First-principles data

GGA-PBEsol gives CdMg$_{2}$ZnS$_{4}$ (space group P3m1, #156) an atomic volume of 22.2 Å³ per atom.
PET-OMat-S (machine-learned potential) gives AuAg (space group Pm$\bar{3}$m, #221) an atomic volume of 18.0 Å³ per atom.
GGA-PBEsol predicts that D019 Fe$_{3}$Ge (+2.4% strain applied along the [0001] axis) has an atomic volume of 11.8 Å³ per atom. As measured, unstrained Fe3Ge (P63/mmc) has a volume of 12.21 Å³/atom (diffraction).
r2SCAN meta-GGA gives Ti$_{5}$Pt (space group Cmmm, #65) (+2% strain applied along the [010] axis) an atomic volume of 16.6 Å³ per atom.